Crystal; Symmetry; Case; Method; Remark; Mean atomic volume [A^3/atom]; experiment
VFe2Ni2; C2/m; -; MACE-MPA-0 (machine-learned potential); not the ground state; 12; -
Ti2CdAu; Pmm2; (3,3) superlattice; DFT (PBEsol); -; 17; -
MoPdPt; Cmmm; (1,1) superlattice; hybrid DFT (HSE06); -; 15; -
α-ZrSi; Pnma; -; DFT (PBEsol); -; 17; volume 17.41 Å³/atom (diffraction)
LuScNAs; P21/m; (2,2) superlattice; DFT (PBEsol); -; 16; -
PdCuTe2Se2; P2; (2,2) superlattice; DFT (r2SCAN); -; 22; -
Ca4CdSnPb; R3m; (1,1) superlattice; DFT (r2SCAN); -; 32; -
lautite (CuAsS); Pnma; -; DFT (r2SCAN); -; 19; volume 19.35 Å³/atom (298 K, diffraction)